First-principles data

copper gallium disulfide in Pmn2₁, orthorhombic, (100) surface plane, 7.5 Å film; PBE+D3; ionisation energy 5.34 eV
SiSn in Pmm2, orthorhombic, (100) surface plane, 10.7 Å film, hydrogen-capped; HSE06 hybrid DFT; ionisation energy 4.88 eV
aluminium nitride, (001)-oriented film, about 8 Å thick; revPBE; ionisation energy 4.76 eV
BiSb5Se3Te6 in Cm, sheet, 1 layer; GGA-PBE; ionisation energy 5.03 eV
SrZn₂N₂ in P2/m, monoclinic, (110) surface plane, 10.2 Å film; vdW-DF; ionisation energy 2.60 eV
ε-indium sulphide, (101̄1) surface plane, 5.5 Å film; PW91; ionisation energy 6.15 eV
Sn₂PtS₄Se₂ in C2/m, monoclinic, two-dimensional (2D) nanosheet, 2 layers; optB88-vdW; ionisation energy 6.20 eV
CdZnNCl in R3m, rhombohedral, (112̄0) surface plane, 5.2 Å film; PBE+D3; ionisation energy 4.60 eV
ilmenite cadmium metastannate in R3̄, rhombohedral, (0001) surface plane, 20.0 Å film; vdW-DF2; ionisation energy 6.61 eV
wurtzite gallium(III) phosphide, (101̄0) surface plane, 10.0 Å film; PBEsol+SOC; ionisation energy 5.28 eV [experimental value: GaP (F-43m): ionisation energy 6 eV (approximate)]
InAl₃As₄ in Cm, monoclinic, (010) surface plane, 10.2 Å film; PBEsol+D3(BJ); ionisation energy 5.25 eV
beta-gallia in C2/m, monoclinic, (100) surface plane, 6.0 Å film; HSE06@PBE; ionisation energy 8.40 eV
TiTe2 in R3m, sheet, 2 layers; DFT-LDA (remark: doubtful); ionisation energy 5.50 eV
alpha-germanium monoselenide, two-dimensional (2D) nanosheet, 2 layers; HSE06@PBE; ionisation energy 4.77 eV [experimental value: GeSe (orthorhombic layered, Pnma): ionisation energy 5.48 eV (XPS)]
SnPtS₂Se₂ in Pm, monoclinic, two-dimensional (2D) nanosheet, 2 layers; optB88-vdW (remark: doubtful); ionisation energy 5.51 eV
CdZnCl4 in C2/m, sheet, 2 layers; r²SCAN+D3(BJ); ionisation energy 8.21 eV
rock-salt RbH in Fm-3m, (110) surface, 10.5 Å film; r²SCAN+rVV10; ionisation energy 3.31 eV
Ga₂TeSe in R3m, rhombohedral, two-dimensional (2D) nanosheet, 3 layers; DFT-LDA (remark: doubtful); ionisation energy 4.61 eV
NaO₃Br in P2₁3, cubic, (001) surface plane, 13.3 Å film; r2SCAN meta-GGA; ionisation energy 7.09 eV
SiGe in Imm2, (010) surface, 7.9 Å film, hydrogen-capped; GGA-PBE; ionisation energy 4.61 eV
HfSnS4 in Imma, (110) surface, 7.7 Å film; PBE0@PBE; ionisation energy 7.17 eV
ScGe₂SbS₅ in P3m1, trigonal, two-dimensional (2D) nanosheet, 1 layer; HSE06 hybrid DFT (remark: doubtful); ionisation energy 6.73 eV
InGaPAs in R3m, rhombohedral, (112̄0) surface plane, 8.3 Å film; GGA-PBE; ionisation energy 5.08 eV
zinc-blende cadmium(II) selenide in F4̄3m, cubic, (110) surface plane, 12.9 Å film; PBE+D3(BJ); ionisation energy 5.64 eV [experimental value: CdSe (phase not stated): ionisation energy 6.62 eV (single crystal, (110) face, 1x1 surface)]